Computed values

We ran AM05 on Au2C3Ga2 (#160) and found that its V/N is 14.0 A^3/atom.
We ran LAK on Sr3Al2O6 (I4/mmm) (+1.2% biaxial strain in the (100) plane) and found that its me* is 0.62 m0.
We ran HSE06 on Fe9GaSc2 (#123) (remark: doubtful: it includes the strain energy of another functional's geometry) and found that its heat of formation is 0.11 eV per atom.
When 10H-zinc sulphide (#186) ([11-20], [1-100] shear strain component = +2.25%) is calculated with PBEsol, the me* is 0.17 m0. Measurements on unstrained ZnS (F-43m) find an electron mass of 0.2 m_e (infrared cyclotron resonance in pulsed fields).